According to rev-vdW-DF2, monoclinic MoSeTe (No. 8) (biaxial ε$_{∥}$ = -1%, (100) plane) has an average volume per atom of 23 Å³ per atom. Experiment gives SrVO3 (Pm-3m) a volume of 11.35 Å³/atom (diffraction). According to r2SCAN+rVV10, cubic SrVO$_{3}$ has an average volume per atom of 11 Å³ per atom. According to r2SCAN+SOC, tetragonal Ti$_{2}$RuNiBi$_{2}$ (No. 122) (biaxial ε$_{∥}$ = +0.8%, (001) plane) has an electron effective mass of 0.98 m_0. According to PET-OMat-S (machine-learned potential), tetragonal ScNbMnFe (No. 131) (biaxial ε$_{∥}$ = +3%, (001) plane) has an average volume per atom of 15 Å³ per atom. According to DFT-r2SCAN, HfTi3Si4 (Pmmm) (-2% uniaxial strain along [100]) has an a of 3.623 Å, a lattice constant b of 4.339 Å, a lattice parameter c of 7.682 Å, a mass density of 5.975 g cm⁻³, a mean nearest-neighbour distance of 2.621 Å and a shortest Si–neighbor distance in the first coordination shell of 2.591 Å. According to TM, hexagonal VSe (No. 194) (+0.8% strain applied along the [1$\bar{1}$00] axis) (remark: not the ground state) has a total magnetic moment per atom of 1.4 μB per atom. According to DFT-PBEsol, orthorhombic PbVS$_{3}$ (No. 36) has a mass density of 5.237 g cm⁻³, a mean nearest-neighbour distance of 2.351 Å, an a of 6.409 Å, a lattice constant b of 12.39 Å, a lattice parameter c of 5.657 Å and a Pb-site bond length averaged over the 12 nearest neighbours of 3.418 Å. According to DFT-PBEsol, triclinic BeK$_{2}$SiTeSe$_{3}$ (No. 1) has a heat of formation of -0.8 eV per atom.